First-principles data

ilmenite-type MgGeO<sub>3</sub> (biaxially strained by +3% in the (10-10) plane, cell otherwise fixed) was studied in rev-vdW-DF2, where its computed smallest direct gap equals 3.750 eV. As measured, unstrained MgGeO3 (Pbca) has an optical gap of 5.68 eV (polycrystal, 295 K, diffuse reflectance).

niningerite (MgS) was studied in hybrid DFT (HSE06), where its computed smallest direct gap equals 4.871 eV.

Within N12-SX, CsVOBrCl<sub>3</sub> (No. 1) is found to have a computed smallest direct gap of 2.195 eV.

rock-salt BaTe (Fm-3m) (-1.5% biaxial strain in the (001) plane) was studied in DFT (PBEsol), where its computed smallest direct gap equals 1.689 eV.

Within hybrid DFT (HSE06), Rb<sub>2</sub>Li<sub>2</sub>SSe (No. 99) is found to have a computed smallest direct gap of 3.580 eV.

Within hybrid DFT (HSE06), RbVOBr<sub>3</sub>Cl (No. 1) is found to have a computed smallest direct gap of 2.129 eV.

Al2TeSe4 (I4/m) (+2% biaxial strain in the (001) plane) was studied in DFT (r2SCAN), where its computed smallest direct gap equals 2.079 eV.

In3GaP2Sb2 (C2) (+3% biaxial strain in the (100) plane) was studied in MN15 (remark: doubtful: the run may have ended in a false, metastable or unconverged electronic or spin state), where its computed smallest direct gap equals 0.272 eV.

Within hybrid DFT (HSE06), K2ThPbSeS3 (Pm) is found to have a computed smallest direct gap of 2.750 eV.

Al<sub>2</sub>InGa<sub>2</sub>As<sub>5</sub> (No. 8) (ε<sub>biax</sub> = +1.2% in the (010) plane) was studied in DFT (PBEsol), where its computed smallest direct gap equals 0.476 eV.

Within DFT (r2SCAN), BaNbNO<sub>2</sub> (No. 99) is found to have a computed smallest direct gap of 2.050 eV.

Within HSE06+D3(BJ), TiSe<sub>3</sub> (No. 11) (strained +2.4% in shear between [010] and [100]) is found to have a computed smallest direct gap of 0.671 eV.